Computed values

As measured, Cu2ZnSiS4 (Pmn21) has a volume of 18.26 Å³/atom (296 K, diffraction). According to SCAN, wurtz-stannite Cu₂ZnSiS₄ has a volume of 17.8 Å³/atom.
In the lab, CsSnCl3 (Pm-3m) shows a volume of 33.35 Å³/atom (diffraction). At the revPBE level, cubic CsSnCl₃ (Pm3̄m) shows a volume of 37.6 Å³/atom.
When Pb2O3 (P21/c) is measured, the formation enthalpy is -491.7 kJ/mol (298 K). According to RPBE, Pb₂O₃ (P2₁/c) has an energy of formation of -0.81 eV/atom.
In experiments on K3Ta2AsSe11 (Cc), the volume is 27.78 Å³/atom (diffraction). According to optB86b-vdW, K₃Ta₂AsSe₁₁ (Cc) has a volume of 27.5 Å³/atom.
Measurements on FeGe (cubic B20, P213) find a saturation moment per atom of 0.5 μB. According to r2SCAN+D4, hexagonal FeGe (P6/mmm) (remark: in its own antiferromagnetic order) has a net moment of 0.00 μB/atom.
As measured, CuI (F-43m) has a volume of 27.74 Å³/atom (diffraction). According to rVV10, gamma-CuI (F4̄3m) has a volume of 28.4 Å³/atom.
In the lab, PbSiO3 (P2/c) shows a formation enthalpy of -273.83 kcal/mol (alamosite). At the PET-OMATPES (a learned potential that was trained on r2SCAN), at its own relaxed structure and not DFT's level, alamosite (PbSiO₃) shows an energy of formation of -2.35 eV/atom.
When RbH2PO4 (I-42d) is measured, a = 7.58, c = 7.28 Å (H2_2 (KH2PO4 type)). At the LAK level, RbH₂PO₄ (I4̄2d) shows a lattice constant a of 7.505 Å and a lattice constant c of 7.233 Å.
Experimentally, Mg2Si (Fm-3m) has a highest zone-centre phonon of 266.9 cm⁻¹ (300 K, infrared-active TO mode). According to vdW-DF2, Mg₂Si (Fm3̄m) (remark: without LO-TO splitting) has a top optical phonon of 246 cm-1.
When SnSe2 (P-3m1) is measured, the formation enthalpy is -124.7 kJ/mol (298 K). According to optB86b-vdW, CdI2-type SnSe₂ has an energy of formation of -0.34 eV/atom.
Experimentally, CuBr (F-43m) has a band gap of 2.98 eV (zincblende). According to BLYP, gamma-CuBr has a calculated least direct gap of 0.38 eV.
Experiment gives YTaO4 (P2/c) a formation enthalpy of -2067 kJ/mol, or -3.571 eV/atom (M' monoclinic, powder, 298 K, oxide melt solution calorimetry with literature oxide enthalpies). At the MS2 level, M'-YTaO₄ (P2/c) shows an energy of formation of -3.34 eV/atom.